Crystal & Space group & Case & Theory & Remark & Result & experiment \\
\hline
Y2HfO5 & Pnma & ion: H, by: interstitial, directions: 1 & a search for hops corrected in HSE06 (with a learned potential, which alone relaxed some or all structures) & - & Em (H_i, lowest-barrier path, HSE06) 0.43 eV & - \\
NaGaSe2 & Fdd2 & - & r2SCAN+rVV10 & - & formation enthalpy -1.00 eV/atom & - \\
Li2Mg2Hg3Al2S9 & P1 & - & r2SCAN+rVV10 & - & formation enthalpy -1.07 eV/atom & - \\
VNi3 & P63/mmc & - & r2SCAN & - & maximum atomic magnetic moment μ_max 0.51 μ_B; spontaneous magnetization 0.00 T; abs(P(EF)) 0.00 %; min(E_non-FM) − EFM -7 meV per magnetic atom & - \\
Ag24Si7BO32 & R3 & - & r2SCAN & the magnetic order is undecided & maximum atomic magnetic moment μ_max 0.23 μ_B; spontaneous magnetization 0.11 T; abs(P(EF)) 10 %; min(E_non-FM) − EFM 3 meV per magnetic atom & - \\
FeTh8Ru7Te8 & F-43m & - & HSE06 & - & calculated bandgap energy 0.40 eV & - \\
Mn4Nb2O9 & P-3c1 & - & r2SCAN+U & - & volume 11.7 Å^3/atom & volume 11.74 Å³/atom (diffraction) \\
Mn4CoSb2 & I4/mcm & - & r2SCAN & - & formation enthalpy -0.13 eV/atom & - \\
Be4Sb2Te3 & P-4m2 & - & r2SCAN & - & volume 24.7 Å^3/atom & - \\
Os2VGe (221) & Fm-3m & - & r2SCAN+rVV10 & - & γ_surf 2.46 J/m^2 & - \\
MnUO4 & Pbcn & - & r2SCAN & - & volumetric mass density 7.90 g/cc; decomposition energy ΔEd (compound minus competing phases) -4 meV atom⁻¹; cohesion energy 6.27 eV/atom & MnUO4 (Imma): density 7.38 g/cm³ (directly measured, about 2% below X-ray density) \\
NdBN2 & R-3c & (01-12) surface & r2SCAN & 4f levels left out & valence band maximum below the vacuum level 3.05 eV & - \\